Calculations on In at the Ge position in orthorhombic strontium orthogermanate (Sr₂GeO₄) (space group Fddd) (on 1 of 4 sublattice sites) with DFT (r2SCAN) yield a unit-cell parameter a of 6.680 angstrom, a lattice parameter b of 10.66 angstrom, a c lattice constant of 12.99 angstrom, an average nearest-neighbor distance at the 4-coordinate dopant site of 2.023 angstrom and a volumetric strain based on volume per atom of 3.071 %.
Calculations on K substituting for Sr (9-fold site) in Sr5Ag2Zn (space group Fmmm) (1 in 20) with DFT (r2SCAN) yield a unit-cell parameter a of 12.02 angstrom, a lattice parameter b of 12.05 angstrom, a c lattice constant of 15.97 angstrom, an average nearest-neighbor distance at the 9-coordinate dopant site of 3.746 angstrom and a volumetric strain based on volume per atom of 0.483 %.
With DFT (r2SCAN), we obtain for Zr substituting for Hf in BaPbHf2O6 (space group Amm2) (1 in 6) a unit-cell parameter a of 8.321 angstrom, a lattice parameter b of 5.881 angstrom, a c lattice constant of 5.936 angstrom, an average nearest-neighbor distance at the 6-coordinate dopant site of 2.104 angstrom and a volumetric strain based on volume per atom of 0.442 %.
With DFT (r2SCAN), we obtain for Sb at the S position (site 2 of 2) in orthorhombic ordered Cd₀.₅Hg₀.₅S (space group Pmc2₁) (on 1 of 16 sublattice sites) a unit-cell parameter a of 4.173 angstrom, a lattice parameter b of 7.290 angstrom, a c lattice constant of 6.889 angstrom, an average nearest-neighbor distance at the 4-coordinate dopant site of 2.728 angstrom and a volumetric strain based on volume per atom of 1.850 %.
Calculations on tetragonal Na₂TiGeO₅ (space group P4/nmm) with DFT (r2SCAN) yield a unit-cell parameter a of 6.643 angstrom and a c lattice constant of 5.143 angstrom. In the lab, it shows a = 6.658, c = 5.161 Å (diffraction).
Calculations on tetragonal CuAsO₄ (space group I4₁md) with DFT (r2SCAN) yield a unit-cell parameter a of 6.314 angstrom, a c lattice constant of 5.743 angstrom, a density ρ of 5.873 g/cm^3, a mean nearest-neighbour distance of 1.820 angstrom and a smallest interatomic separation of 1.796 angstrom.
With r²SCAN+D3(BJ), we obtain for Ag at the Se position in 2H beta-gallium selenide (on 1 of 16 sublattice sites) a unit-cell parameter a of 3.751 angstrom, a c lattice constant of 15.85 angstrom, an average nearest-neighbor distance at the 3-coordinate dopant site of 2.591 angstrom and a volumetric strain based on volume per atom of -1.799 %.
Calculations on trigonal Pd₂₅Ge₉ (space group P-3) with DFT (r2SCAN) yield a unit-cell parameter a of 7.408 angstrom and a c lattice constant of 10.64 angstrom. Experiment gives Pd25Ge9 (P-3) a = 7.351, c = 10.605 Å.